PET-OMAD-S (machine-learned potential) run on MoSSe, two-dimensional crystal, +2% biaxial strain in its plane (remark: without LO-TO splitting) finished: highest-frequency Γ mode without LO–TO splitting = 413 1/cm
MACE-MPA-0 (machine-learned potential) run on thorium(IV) carbide [Fm-3m, No. 225], on the lattice of ThN (remark: without LO-TO splitting) finished: highest-frequency Γ mode without LO–TO splitting = 176 1/cm
GGA-PBEsol run on AlIn2P2As [Imm2, No. 44], -3% uniaxial strain along [010], other dimensions held (remark: without LO-TO splitting) finished: highest-frequency Γ mode without LO–TO splitting = 440 1/cm
GGA-PBE run on ZrHfSe4, two-dimensional crystal, +1% biaxial strain in its plane (remark: without LO-TO splitting) finished: highest-frequency Γ mode without LO–TO splitting = 233 1/cm
CHGNet 0.3.0 (machine-learned potential) run on La2RuAlO6 [P4/mmm] (remark: without LO-TO splitting) finished: highest-frequency Γ mode without LO–TO splitting = 731 1/cm
PET-OMat-S (machine-learned potential) run on InAl2N3 [P3m1], +1% uniaxial strain along [11-20] (remark: without LO-TO splitting) finished: highest-frequency Γ mode without LO–TO splitting = 764 1/cm
r2SCAN+rVV10 run on 2H-tungsten(IV) selenide (remark: without LO-TO splitting) finished: highest-frequency Γ mode without LO–TO splitting = 310 1/cm; vs lab value: highest zone-centre phonon 310 cm⁻¹ (resonant Raman scattering)
PET-OMat-S (machine-learned potential) run on Ga2AlN3 [Imm2] (remark: without LO-TO splitting) finished: highest-frequency Γ mode without LO–TO splitting = 687 1/cm